Simulation summary

Q: What does WC give for the (110) surface of rock-salt tin(II) selenide (space group Fm3̄m, #225) (t_film = 18.9 Å)?
A: The work function is 4.14 eV.
Experimentally, SnSe (Pnma) has a work function of 3.9 eV.

Q: What does DFT-LDA give for the (112̄0) surface of layered LiO₂Ti (space group R3̄m, #166) (t_film = 5.8 Å)?
A: The work function is 3.06 eV.

Task: estimate the DFT (PBE) result for the (11-20) surface of NiAl (space group R-3m) (5.4 Å film).
Answer: work function 4.16 eV
When NiAl (CsCl structure (B2), Pm-3m) is measured, the work function is 4.81 eV ((110) face, photoemission low-energy cutoff).

Q: What does PBE+D3(BJ) give for a sheet of HSn₂ (Cl-terminated in place of the outermost H) (remark: doubtful)?
A: The work function is 6.28 eV.